Calculations on monoclinic BiAsTe3 (space group No. 11) with DFT-PBEsol yield a lowest optical phonon at the zone centre (negative if imaginary) of 27.37 cm⁻¹.

Calculations on tetragonal CuTaN2 (space group No. 123) with RPA@r2SCAN yield a formation energy of -0.32 eV/atom.

Calculations on orthorhombic HfZrC (space group No. 31) with PET-OMat-S (machine-learned potential) yield a volume of 16.8 Å³/atom.

With GW (G0W0@HSE06), we obtain for rhombohedral CdCN2 (space group No. 166) a calculated band gap of 4.24 eV.

With PET-MAD-S 1.6 (machine-learned potential), we obtain for rhombohedral InGa4P4Sb (space group No. 160) (shear strain of +6.75% between the [11-20] and [1-100] directions) a lowest optical phonon at the zone centre (negative if imaginary) of 35.50 cm⁻¹.

Calculations on tetragonal SrAu2CuSn (space group No. 119) with PET-MAD-S 1.6 (machine-learned potential) yield an elastic constant C44 of 21.72 GPa, a Poisson's ratio (Hill average) of 0.396, a longitudinal speed of sound in a polycrystal of 2.968 km/s, a transverse speed of sound in a polycrystal of 1.234 km/s and an elastic Debye temperature of 147.4 K.

With r2SCAN+rVV10, we obtain for tetragonal V3Mo5 (space group No. 123) (at 4 GPa) (remark: doubtful: the average over energy may be far from the value at the Fermi level itself, and can even change the other way) a density of states within about 0.2 eV of the Fermi level of 0.534 states/eV per atom.

With DFT-HSE06, we obtain for tetragonal TaRu5Al4 (space group No. 123) a lowest optical phonon at the zone centre (negative if imaginary) of 69.66 cm⁻¹.

Calculations on tetradymite-type Sb2SeTe2 (shear strain of +6.75% between the [1-100] and [0001] directions) with optB88-vdW yield a calculated band gap of 0.00 eV. In the lab, unstrained Sb2SeTe2 (R-3m) shows a band gap of 0.34 eV (296 K, optical transmission).

With DFT-r2SCAN, we obtain for cubic MnCo (space group No. 221) (+2.4% (110) biaxial strain) (remark: without LO-TO splitting) a highest zone-center phonon of 280 cm-1.

With r2SCAN+D4, we obtain for monoclinic CsK2TlCl4 (space group No. 10) a volume of 34.0 Å³/atom.

With DFT-r2SCAN, we obtain for Ba2Cu2In (space group Immm) (on the lattice of Ba2Ag2In) a mean distance to the nearest neighbour of 3.029 Å and a mean distance from the Cu site to its 10 nearest neighbours of 3.346 Å.